Computed values

compound & space group & system & functional & remark & result & experiment \\
\hline
Ca2NiPd2(021) slab & No. 64 & spin-restricted & r²SCAN & - & E_vac − EF 2.4 eV & - \\
Ga3SiCN3 & No. 6 & - & BSE on r²SCAN & - & C K-edge linear dichroism 2.80 Mb; energy of the first C K-edge peak below the conduction band minimum (BSE) -2.4 eV & - \\
MgPdF6 & No. 148 & - & r²SCAN-L & - & sensitivity of ¹⁹F chemical shielding to volume expansion 0.48 ppm per %; Ω_max(¹⁹F) 111 ppm & - \\
SnV3O9 & No. 9 & - & HSE & - & phonon mean-free-path at a normalised accumulated thermal conductivity of 0.5 at room temperature (Peierls–Boltzmann equation, HSE06) 3.4 nm; four-phonon scattering fraction for heat-carrying phonons at room temperature (BTE, HSE06) 45.9 %; HSE06 isotope effect P = κ_pure/κ_nat − 1 on the lattice thermal conductivity at room temperature 0.04 % & - \\
Cd2Si2AsP3 & No. 5 & - & r²SCAN & - & maximum directional lattice thermal conductivity at room temperature from the Boltzmann transport equation with r2SCAN 10.80 W/(m K) & - \\
alpha-hexacelsian (BaAl2Si2O8) & - & - & r²SCAN & - & mean atomic volume 15 A^3/atom & BaAl2Si2O8 (P21/c): volume = 14.35 Å³/atom (diffraction) \\
HfVBr6(21-30) slab & No. 162 & - & r²SCAN+U & - & surface formation energy 0.0 J/m² & - \\
Y3ScS6 & R3 & - & r²SCAN & - & net magnetization 0.0 μB per atom & - \\
spinel CdIn2O4 & No. 227 & - & a thermal average over PBEsol's bands (fitted to HSE06's) & - & m*_cond (electrons, HSE06 bands) 0.233 m_e & - \\
MnFe8 & No. 148 & - & r²SCAN, harmonic & - & r2SCAN-calculated lowest optical vibrational frequency at Γ (minus sign for imaginary modes) 149 1/cm; highest optical phonon frequency at the Gamma point calculated with r2SCAN without LO/TO splitting 278 1/cm; DFT (r2SCAN) frequency of the lowest-lying period-doubling lattice mode (imaginary taken as negative) 91 1/cm; largest imaginary phonon frequency (r2SCAN, given as negative, 0 if none) 0 1/cm; maximum phonon frequency (r2SCAN) 295 1/cm; centre of gravity of the r²SCAN vibrational density of states 201 1/cm & - \\
MnCo5Ga2 & No. 139 & - & r²SCAN & - & enthalpy of formation -0.1 eV atom⁻¹ & - \\
Cu2S & No. 96 & - & r²SCAN, on the structure from B3LYP, of the electrons alone, at long wavelengths & - & n (r²SCAN) 3.371; r2SCAN birefringence 0.076 & - \\
La3CoZn & No. 11 & - & r²SCAN & - & mean atomic volume 28 A^3/atom & - \\
defect chalcopyrite ZnGa2S4 & - & - & HSE & without LO-TO splitting & ω_max(Γ) 365 1/cm & - \\
Sr3Al3N5 & No. 2 & - & a fit to the RPA's screening (on r²SCAN's bands) & - & range-separation parameter of the model dielectric function 1.33 Å⁻¹ & - \\
MnInAlS4 & No. 160 & - & HSE & - & theoretical band gap 1.8 eV & - \\